Calculated properties

In experiments on TmAu3 (Pmmn), a = 5.068, b = 6.03, c = 4.93 Å (diffraction, on the paper's own axes). We ran r2SCAN on TmAu3 (space group Pmmn) and found that its lattice constant a is 4.966 Å, its lattice constant b is 6.070 Å and its lattice constant c is 5.083 Å.

When P$_2$Se$_5$ (space group P2$_1$/c, monoclinic) is calculated with r²SCANh, the lattice constant a is 7.072 Å, the lattice constant b is 21.255 Å, the lattice constant c is 6.007 Å and the cell angle β is 114.28 degrees.

Measurements on Mo3Ga (Pm-3n) find a = 4.944 Å (A15). When A15 Mo$_3$Ga is calculated with LDA, the lattice constant a is 4.879 Å.

When Mo2BC (space group Cmcm) is calculated with r²SCAN0, the lattice constant a is 3.072 Å, the lattice constant b is 17.286 Å and the lattice constant c is 3.041 Å.

Measurements on YCrO4 (I41/amd) find a = 7.089, c = 6.281 Å (zircon, 300 K, powder XRD). We ran revPBE+D3 on zircon-type YCrO$_4$ (remark: D3 may have made this false) and found that its lattice constant a is 7.131 Å and its lattice constant c is 6.380 Å.

In the lab, Cu3N (Pm-3m) shows a = 3.807 Å (ReO3 type). We ran HSE06 on Cu3N (space group Pm-3m) and found that its lattice constant a is 3.820 Å.

As measured, CdS (P63mc) has a = 4.136, c = 6.713 Å (hexagonal). When wurtzite CdS is calculated with r²SCAN+rVV10, the lattice constant a is 4.146 Å and the lattice constant c is 6.731 Å.

As measured, AgIO3 (Pca21) has a = 15.17, b = 7.265, c = 5.786 Å (diffraction, on the paper's own axes). We ran PBE on AgIO$_3$ (space group Pca2$_1$, orthorhombic) and found that its lattice constant a is 15.142 Å, its lattice constant b is 7.673 Å and its lattice constant c is 5.793 Å.

As measured, Ni2MnSn (Fm-3m) has a = 6.059 Å (D0_3). We ran vdW-DF3-opt2 on Heusler Ni$_2$MnSn and found that its lattice constant a is 6.006 Å.

In experiments on BiTaO4 (Pnna), a = 5.638, b = 11.773, c = 4.961 Å (diffraction, on the paper's own axes). We ran PBEsol on α-BiTaO$_4$ and found that its lattice constant a is 5.656 Å, its lattice constant b is 11.759 Å and its lattice constant c is 4.971 Å.

As measured, PtPb (P63/mmc) has a = 4.258, c = 5.467 Å (anti-NiAs type, 298 K). We ran r²SCAN+D4 on PtPb (space group P6$_3$/mmc, hexagonal) and found that its lattice constant a is 4.305 Å and its lattice constant c is 5.505 Å.

In the lab, Ru2Ge3 (P-4c2) shows a = 5.709 Å (tetragonal Ru2Si3 type, x-ray diffraction). We ran B3LYP on high-temperature Ru$_2$Ge$_3$ and found that its lattice constant a is 5.794 Å and its lattice constant c is 9.446 Å.

In experiments on Pt5Se4 (P21/c), a = 6.577, b = 4.61, c = 11.122 Å (X-ray diffraction, on the paper's own axes). We ran OFR2 on Pt5Se4 (space group P21/c) and found that its lattice constant a is 6.562 Å, its lattice constant b is 4.645 Å, its lattice constant c is 11.147 Å and its cell angle β is 101.32 degrees.

As measured, Th2S3 (Pnma) has a = 10.99, b = 3.96, c = 10.85 Å (diffraction, on the paper's own axes). When Th$_2$S$_3$ (space group Pnma, orthorhombic) is calculated with PBE0, the lattice constant a is 10.807 Å, the lattice constant b is 3.920 Å and the lattice constant c is 10.963 Å.

When LaVO4 (P21/c) is measured, b = 7.276, c = 6.724 Å (monoclinic monazite, 300 K, P21/n setting, powder XRD, on the paper's own axes). When m-LaVO$_4$ is calculated with PBEsol, the lattice constant a is 6.660 Å, the lattice constant b is 7.243 Å, the lattice constant c is 8.321 Å and the cell angle β is 125.53 degrees.

We ran PBEsol on Ca12Al14O33 (space group I-4) and found that its lattice constant a is 11.994 Å and its lattice constant c is 11.893 Å.

When SrMn2As2 (P-3m1) is measured, a = 4.29, c = 7.24 Å (trigonal, corrugated honeycomb Mn layers, single crystal, 5 K, single-crystal neutron diffraction). When SrMn$_2$As$_2$ (space group P$\bar{3}$m1, trigonal) is calculated with revPBE, the lattice constant a is 4.288 Å and the lattice constant c is 7.334 Å.

Experiment gives CsAuCl3 (I4/mmm) a = 7.51, c = 10.89 Å (K7_6). When mixed-valence perovskite CsAuCl$_3$ is calculated with r²SCAN+D3, the lattice constant a is 7.378 Å and the lattice constant c is 10.862 Å.

Experiment gives MnTe2 (Pa-3) a = 6.943 Å. We ran LAK on pyrite-type MnTe$_2$ and found that its lattice constant a is 7.132 Å.

When Tl$_4$Ta$_2$S$_{11}$ (space group P$\bar{1}$, triclinic) is calculated with PBE, the lattice constant a is 8.233 Å, the lattice constant b is 9.207 Å, the lattice constant c is 13.502 Å, the cell angle α is 72.26 degrees and the cell angle β is 89.24 degrees.

As measured, NbN (Fm-3m) has a = 4.39 Å (cubic, 298 K). When NbN (space group Fm$\bar{3}$m, cubic) is calculated with HSE06+D3, the lattice constant a is 4.336 Å.

As measured, Rb3Sb2Br9 (P-3m1) has a = 7.939, c = 9.718 Å (diffraction). When Rb$_3$Sb$_2$Br$_9$ (space group P$\bar{3}$m1, trigonal) is calculated with r²SCANh, the lattice constant a is 7.867 Å and the lattice constant c is 9.687 Å.

In the lab, SrCO3 (Pnma) shows a = 5.11 Å (oP20, on the paper's own axes). When strontianite (SrCO3) (space group Pnma) is calculated with PBE, the lattice constant a is 6.143 Å and the lattice constant c is 8.486 Å.

Experiment gives EuF3 (Pnma) a = 6.623, b = 7.018, c = 4.396 Å (293 K, X-ray diffraction, on the paper's own axes). We ran HSEsol on EuF$_3$ (space group Pnma, orthorhombic) and found that its lattice constant a is 6.579 Å, its lattice constant b is 6.957 Å and its lattice constant c is 4.334 Å.

Measurements on Ba3Tb2P4S16 (Pbcn) find a = 19.113, b = 10.261, c = 12.616 Å (293 K, diffraction, on the paper's own axes). We ran PBEsol on Ba$_3$Tb$_2$P$_4$S$_{16}$ (space group Pbcn, orthorhombic) and found that its lattice constant a is 18.923 Å, its lattice constant b is 10.204 Å and its lattice constant c is 12.530 Å.

Experimentally, HfRh3 (Pm-3m) has a = 3.912 Å (experimental value quoted from earlier work). When Cu3Au-type HfRh$_3$ is calculated with optB88-vdW, the lattice constant a is 3.940 Å.

We ran LAK on KAg$_2$SbS$_3$ (space group P$\bar{1}$, triclinic) and found that its lattice constant a is 6.971 Å, its lattice constant b is 9.581 Å, its lattice constant c is 11.161 Å, its cell angle α is 91.55 degrees, its cell angle β is 93.21 degrees and its cell angle γ is 89.82 degrees.

Measurements on Th3N4 (R-3m) find a = 3.87, c = 27.39 Å (hexagonal). When Th$_3$N$_4$ (space group R$\bar{3}$m, rhombohedral) is calculated with PBE, the lattice constant a is 3.879 Å and the lattice constant c is 27.477 Å.

Experiment gives Pd2ZrIn (Fm-3m) a = 6.536 Å (L2_1 Heusler, polycrystal, powder XRD). When Pd2ZrIn (space group Fm-3m) is calculated with r²SCAN+D3, the lattice constant a is 6.545 Å.

As measured, Tl2CdSnSe4 (I-42m) has a = 8.049, c = 6.857 Å (polycrystal, powder X-ray diffraction). We ran revPBE on Tl2CdSnSe4 (space group I-42m) and found that its lattice constant a is 8.459 Å and its lattice constant c is 7.096 Å.

As measured, Pb5(PO4)3Cl (P63/m) has a = 9.97, c = 7.32 Å (apatite). We ran RPBE on Pb$_5$(PO$_4$)$_3$Cl (space group P6$_3$/m, hexagonal) and found that its lattice constant a is 10.432 Å and its lattice constant c is 7.522 Å.

In the lab, Co2FeGa (Fm-3m) shows a = 5.741 Å (polycrystal, 295 K, powder X-ray diffraction). When Heusler Co$_2$FeGa is calculated with r²SCAN+rVV10, the lattice constant a is 5.653 Å.